CuO₂Sn [P4mm, No. 99] by r2SCAN -> theoretical band gap 0.0 eV
body-centered tetragonal C by r2SCAN -> theoretical band gap 2.6 eV; vs experimental value: C (diamond, Fd-3m): band gap = 5.5 eV (300 K)
stishovite (SiO2) [P42/mnm], (100) surface, 6.3 Å film by HSE06@PBE -> theoretical band gap 6.6 eV; vs experimental value: bulk SiO2 (P42/mnm): optical gap = 8.75 eV (single crystal, 290 K, optical absorption threshold)
Ge₂MgN₈Si₂Sn₃ [P1, No. 1] by PBE0@PBE -> theoretical band gap 2.3 eV